First-principles data

GGA-PBEsol predicts that a (100)-oriented surface of tetragonal WO3 [P4/ncc, No. 130] (5.2 Å film) has an EA of 5.63 eV. In experiments on WO3 (P21/c), the electron affinity is 6.4 eV.
GGA-PBE gives a V_Cl^{0} center in Ba2CuO2Cl [R-3m, No. 166] (24-atom cell, from the pure elements) (remark: doubtful: it includes the strain energy of another functional's geometry) an E_form of 4.73 eV.
GGA-PBEsol gives K4PbO4 [P-1, No. 2] an average volume per atom of 20.7 A^3/atom. As measured, it has a volume of 20.79 Å³/atom (diffraction).
GGA-PBE predicts that ordered TlGaSeTe0.5S0.5 [Fmm2, No. 42] (remark: doubtful: the gap is so narrow that the bands may be inverted) has an electron effective mass m* of 0.32 m₀.
PBE+D3 predicts that Ge9Sn2C [Cm, No. 8] has a density of states within about 0.4 eV of the Fermi energy of 0.074 states/eV per atom.
PBE+D3(BJ) gives Fe substituting for Ga (next to 1 In and 3 Se) in InGa3Se2S2 [P3m1] (1 in 12) an a-axis lattice constant of 3.767 Å, a c of 15.60 Å, an avg. dopant–NN distance (4 neighbors) of 2.450 Å and a relative change in mean atomic volume of -0.965 %.
GGA-PBE gives a (110)-oriented surface of ordered W0.8Mo0.2 [C2/m, No. 12] (4.2 Å film) a density of states within about 0.2 eV of the Fermi energy of 1.015 states/eV per atom.
PBE+U gives the (111) surface of Cu2O [Pn-3m] (4.9 Å film) (remark: doubtful: it includes the strain energy of another functional's geometry) a surface energy σ of 0.68 J/m2.
PET-OMat-S (machine-learned potential) gives In3As2Sb [P3m1] an average volume per atom of 31.9 A^3/atom.
PBEsol+D3(BJ) predicts that the (110) surface of tetragonal SiS2 [I-42d] (10.0 Å film) has an E_vac − E_VBM of 6.75 eV.
HSE gives a Se_Sb^{0} center in a sheet of BiSbSeTe2 (20-atom cell) (remark: doubtful: a missing or small moment may come from starting with too little spin, or none) a work function of 5.23 eV.
r2SCAN+rVV10 predicts that a Si_As center (site 4 of 4) in Ga2NAs [Cm, No. 8] (25% Si) has a density of states within about 0.4 eV of the Fermi energy of 0.110 states/eV per atom.
r²SCAN predicts that a neutral C vacancy (site 1 of 2) in Ta6C2N [P312] (27-atom cell, from the pure elements) has an E_form of 2.74 eV.
GGA-PBE gives hexagonal WSi2 [P6422] an average volume per atom of 13.7 A^3/atom. Experiment gives WSi2 (I4/mmm) a volume of 13.48 Å³/atom (diffraction).
GGA-PBE predicts that the (100) surface of monoclinic GaAlO3 [C2/m] (11.7 Å film) has an E_vac − E_VBM of 6.81 eV.
r²SCAN gives Mg3Zn5Te8 [Pmm2] an a-axis lattice constant of 4.403 Å, a lattice constant b of 17.71 Å and a c of 6.253 Å.